First-principles data

Task: estimate the hybrid DFT (HSE06) result for tetragonal PbCu16Be7Ge7SiSe32 in No. 111.
Answer: calculated band gap 0.95 eV

Q: What does DFT (r2SCAN) give for monoclinic Sr2ZrMoO6 (strontium zirconium molybdenum oxide) in No. 14?
A: The calculated band gap is 0.26 eV.

Q: What does hybrid DFT (HSE06) give for 2H-tungsten diselenide in No. 194?
A: The calculated band gap is 1.50 eV.
Experiment gives it a band gap of 1.2 eV (indirect).

Q: What does hybrid DFT (HSE06) give for orthorhombic Al2SnS4 (aluminum tin sulfide) in No. 56?
A: The calculated band gap is 2.95 eV.

Q: What does TASK give for rhombohedral CuMgBe2AlO5 in No. 160?
A: The calculated band gap is 3.16 eV.

Q: What does hybrid DFT (HSE06) give for orthorhombic Ge4Se3S in No. 31?
A: The calculated band gap is 1.07 eV.
As measured, GeS0.25Se0.75 (alloy, Pnma) has a band gap of 1.27 eV (nanostructure, diffuse reflectance).

Task: estimate the r²SCAN0 result for BaCa2Br6 in P-31m.
Answer: calculated band gap 7.01 eV

Task: estimate the DFT (r2SCAN) result for rhombohedral Hf2Zr7TlC8Sb in No. 160.
Answer: calculated band gap 0.00 eV

Q: What does hybrid DFT (HSE06) give for monoclinic Cs2SrCaBr6 (cesium strontium calcium bromide) in No. 14?
A: The calculated band gap is 5.74 eV.

Task: estimate the DFT (r2SCAN) result for GdMnBi2 in P4/nmm.
Answer: calculated band gap 0.00 eV

Q: What does DFT (r2SCAN) give for tetragonal W-Ni-Rh-Ir compound W4Ni2Rh3Ir7 in No. 115?
A: The calculated band gap is 0.00 eV.

Q: What does r²SCAN+rVV10 give for Zn3Se2S in Cc?
A: The calculated band gap is 2.11 eV.

Q: What does r²SCAN+rVV10 give for orthorhombic tantalum diselenide (TaSe2) in No. 40?
A: The calculated band gap is 0.00 eV.
As measured, TaSe2 (phase not stated) has a band gap of 0 eV (a metal, no gap).

Q: What does hybrid DFT (HSE06) give for triclinic Li18ScHf3Zr5N17 in No. 1?
A: The calculated band gap is 1.72 eV.

Task: estimate the DFT (r2SCAN) result for monoclinic K2ZnZrSe3S in No. 8.
Answer: calculated band gap 0.91 eV

Q: What does r²SCAN+rVV10 give for ZnMoTeO6 in P21212?
A: The calculated band gap is 3.26 eV.